Computed values

With DFT-r2SCAN, we obtain for Sr2HfPbO6 in Pmm2 a formation energy per atom of -2.8 eV per atom.

With DFT-PBE, we obtain for fluorite TiO2 in Fm-3m a directionally averaged hole effective mass (harmonic mean) of 0.571 mₑ. Experiment gives TiO2 (anatase, I41/amd) a hole mass of 0.8 m_e (298 K).

Calculations on TiTaCo6 in P4/mmm (+1.12% shear deformation between [110] and [001]) with DFT-r2SCAN yield a density of states within about 0.2 eV of the Fermi energy of 0.798 states/eV per atom, an E(ε) − E(0) of 0.818 meV/atom and a shear stress component of 2.048 GPa.

Calculations on CdHgSeTe in R3m with DFT-PBE (remark: without LO-TO splitting) yield a highest Γ-point phonon frequency of 148 1/cm.

With DFT-PBE, we obtain for Pb2WMoO8 in I-4 a calculated VBM–CBM gap of 3.0 eV.

With DFT-r2SCAN, we obtain for tetragonal SrRuO3 in I4/mcm (-1% biaxial strain parallel to (001)) a strain perpendicular to the (001) plane of 0.830 %.

With DFT-r2SCAN, we obtain for NbMo3N4 in P2/m (uniaxial strain ε = -1.5% along [001]) a cell length a of 4.981 Å, a lattice constant b of 2.892 Å, a cell length c of 5.625 Å, a calculated density of 8.949 g/cm^3, a mean nearest-neighbour distance of 2.173 Å and a min. N–1NN distance of 2.165 Å.

Calculations on MgZn4S3Se2 in R3m with vdW-DF-cx yield a formation energy per atom of -0.9 eV per atom.

With DFT (LDA), we obtain for orthorhombic ZnSiN2 in Pna21 (uniaxial strain ε = -2% along [001]) an electron effective mass m* of 0.37 mₑ.

Calculations on CsCl in Fm-3m (lattice fixed to that of RbCl) with rSCAN yield a calculated VBM–CBM gap of 5.5 eV. Experimentally, unstrained CsCl (Pm-3m) has a band gap of 8.3 eV.

With DFT-PBE, we obtain for FeIr in R-3m (ε_biax = +3% in the (0001) plane, all other strains zero) a net magnetic moment μ of 0.0 Bohr magnetons per atom.

Calculations on anatase HfO2 in I41/amd with SevenNet-0 (machine-learned potential) yield a bulk modulus B_0 of 174 GPa. Measurements on HfO2 (PbCl2 type, Pnma) find a bulk modulus of 340 GPa.